[PBE+D3(BJ)] eta-Sn4Au (Ccce), -2.25% biaxial strain in the (001) plane: volume = 25 Å³ per atom [expt.: unstrained Sn4Au (Aea2): volume = 24.84 Å³/atom (diffraction)]
[GW (G₀W₀@PBE)] monoclinic Sn2HfSiO8 (C2/m): computed band gap = 3.7 eV
[MACE-MPA-0 (machine-learned potential)] rhombohedral ordered PbS0.5Se0.5 (R-3m), +3% uniaxial strain along [0001]: energy relative to the unstrained cell = 3.269 meV/atom, uniaxial stress, positive in tension = 1.258 GPa
[PBEsol] Ga3AlP4 (P3m1): static dielectric constant = 12
[LDA] tetragonal ordered CdS0.5Se0.5 (P-4m2), -1.5% biaxial strain in the (110) plane: volume = 26 Å³ per atom
[PBEsol] tetragonal GaIn6P5As2 (I4mm): volume = 21 Å³ per atom
[WC] tetragonal ordered In0.5Ga0.5N (P-4m2): elastic constant C33 = 206.0 GPa, elastic constant C44 = 93.01 GPa, Poisson's ratio (Hill average) = 0.309, Vickers hardness (empirical estimate) = 9.865 GPa, longitudinal speed of sound in a polycrystal = 6.032 km/s, transverse speed of sound in a polycrystal = 3.172 km/s
[r2SCAN] tetragonal ThSb2 (P4/nmm): formation energy = -0.9 eV per atom
[PBEsol+D3] tetragonal ordered LiCl0.2Br0.8 (I4/mmm) (remark: doubtful): hole mass (harmonic mean over directions) = 1.155 m_e
[PBEsol] NaMgF3 (Pnma), +1.5% biaxial strain in the (001) plane: lowest optical phonon at the zone centre (negative if imaginary) = 88.24 cm⁻¹, mean electronic relative permittivity = 1.983, long-wavelength refractive index (mean over directions) = 1.408 [expt.: unstrained NaMgF3 (neighborite, Pnma): refractive index = 1.364 (at 589 nm, mean, nearly isotropic)]
[PBE+D3(BJ)] ReSTe (P-6m2): lattice constant a = 3.308 Å, lattice constant c = 12.75 Å, density = 9.509 g/cm³, mean distance to the nearest neighbour = 2.556 Å
[HSEsol] MoSeTe, two-dimensional (2D) nanosheet (remark: doubtful): electron affinity = 4.1 eV
[PET-MAD-S 1.6 (machine-learned potential)] hexagonal InCaAs (P63/mmc): lowest optical phonon at the zone centre (negative if imaginary) = 31.36 cm⁻¹
[HSE06@PBE] trigonal Al2LuYO6 (P-3m1): computed band gap = 5.6 eV
[PBE] Cr2PI (Pmn21): lattice constant a = 3.774 Å, lattice constant b = 6.685 Å, lattice constant c = 6.316 Å, density = 5.458 g/cm³, mean distance to the nearest neighbour = 2.560 Å, shortest distance from Cr to its first shell of neighbours = 2.414 Å
[SevenNet-l3i5 (machine-learned potential)] MgLu2O4 (I4/mmm) (remark: without LO-TO splitting): highest zone-center phonon frequency = 894 cm⁻¹
[PBE+D3(BJ)] MoSSe (P-6m2), P-6m2 order with 5% unlike pairs: formation energy = -0.8 eV per atom
[rigid-ion Morse (force field)] monoclinic TiGe3O8 (C2/m), +2% biaxial strain in the (010) plane: volume = 10 Å³ per atom
[rSCAN] VNbO4 (Cmmm): net magnetic moment = 0.3 μB per atom
[PET-MAD-S 1.6+D3(BJ) (machine-learned potential)] hexagonal ordered AlSe0.75S0.25 (P-6m2): shear modulus (Hill average) = 18.50 GPa, Young's modulus (Hill average) = 46.54 GPa, elastic constant C11 = 104.9 GPa, elastic constant C12 = 29.33 GPa, elastic constant C13 = 9.28 GPa, elastic constant C33 = 33.56 GPa
[PW91] WTi3Si4 (Pmm2), -1% biaxial strain in the (010) plane: density of states within about 0.2 eV of the Fermi level = 0.464 states/eV per atom
[PBE] W2MoReSe8 (P3m1): density of states within about 0.4 eV of the Fermi level = 0.251 states/eV per atom, spin polarisation near the Fermi level = 14.87 %, largest spin moment on one atom = 0.327 μB
[LAK] monoclinic SnHfCa2O6 (C2/m), on the lattice of Sr2HfSnO6: computed band gap = 4.5 eV
[PET-OMAD-S (machine-learned potential)] Cd2SeTe (P3m1): bulk modulus = 44 GPa
[PBEsol] hexagonal ordered Ta0.5Nb0.5N (P-6), -1% biaxial strain in the (0001) plane (remark: doubtful): density of states within about 0.4 eV of the Fermi level = 0.132 states/eV per atom
[MACE-MPA-0 (machine-learned potential)] cubic RuCo (Pm-3m) (remark: doubtful: the cell is unstable against strain in DFT): elastic constant C11 = 217.0 GPa, elastic constant C12 = 257.9 GPa, elastic constant C44 = 180.0 GPa
[r2SCAN] monoclinic MoTi2Hf3N6 (Pm): lattice constant a = 5.449 Å, lattice constant b = 3.117 Å, lattice constant c = 7.543 Å, density = 10.52 g/cm³, mean distance to the nearest neighbour = 2.142 Å, β of the conventional cell = 90.04 °
[r2SCAN] orthorhombic RuCa2O4 (Cmce), +2% biaxial strain in the (001) plane: net magnetic moment = 0.3 μB per atom
[PBE] trigonal Sn2GeSe3 (P-3m1): volume = 26 Å³ per atom
[PBEsol] orthorhombic Al3NAs2 (Imm2): volume = 18 Å³ per atom
[optB86b-vdW] Ba2SI2 (Ibam) (remark: doubtful): hole mass (harmonic mean over directions) = 2.671 m_e
[SevenNet-0 (machine-learned potential)] hexagonal Y2O3 (P6/mmm), started as P321: energy relative to the P-3m1 structure = 168.3 meV/atom